Calculated properties

BaAg2GeSe4 in I222 | GW (G0W0@r2SCAN) | theoretical band gap: 1.28 eV [expt.: band gap = 1.57 eV (298 K, diffuse reflectance)]
Cs2SnI6 in Fm-3m | LAK | theoretical band gap: 0.50 eV
barium chromate(VI) in #62, on the r2SCAN structure | G0W0@PBE | theoretical band gap: 5.05 eV [expt.: band gap = 2.6 eV]
dilithium iron tetrachloride in #65 | HSE06 hybrid DFT | theoretical band gap: 3.86 eV